Simulation summary

Within r2SCAN, ordered Ba0.5Sr0.5Cl2 in P4/nmm, tetragonal ((2+2) SL) is found to have a cell volume per atom of 31 Å3/atom. AuLi in P213, cubic was studied in r2SCAN, where its cell volume per atom equals 15 Å3/atom. Within B1WC, LiAlS2 in R-3m, rhombohedral is found to have a cell volume per atom of 19 Å3/atom. Within r2SCAN+rVV10, Pt3Si2 in R-3m, rhombohedral is found to have a cell volume per atom of 16 Å3/atom. W3MoS7O in Pm, monoclinic was studied in PET-OMAD-S+D3(BJ) (machine-learned potential), where its cell volume per atom equals 16 Å3/atom. Within r2SCAN, Bi2Sn2O7 in C2/m, monoclinic (at 12 GPa) is found to have a cell volume per atom of 12 Å3/atom. Measurements on unstrained InAs (F-43m) find a volume of 27.79 Å³/atom (diffraction). Within r2SCAN+D3(BJ)-ATM+SOC, wurtzite InAs in P63mc (+2% uniaxial strain along [11-20]) is found to have a cell volume per atom of 28 Å3/atom. LiSc2TaO6 in R3, rhombohedral (+0.75% (0001) biaxial strain) was studied in r2SCAN+D3(BJ), where its cell volume per atom equals 11 Å3/atom. Measurements on unstrained Sb2Se2Te (R3m) find a volume of 28.79 Å³/atom (diffraction). Within r2SCAN+D3(BJ), Sb2Se2Te in R-3m, rhombohedral (uniaxial strain ε = -2% along [0001]) is found to have a cell volume per atom of 28 Å3/atom. Within PET-OMat-S (machine-learned potential), GeSn2Te3 in C2/m, monoclinic is found to have a cell volume per atom of 31 Å3/atom. NbAlCo4 in F-43m was studied in HSEsol, where its cell volume per atom equals 11 Å3/atom. Within HSE12s, Y2TiNiCu2Al3 in Amm2 is found to have a cell volume per atom of 18 Å3/atom.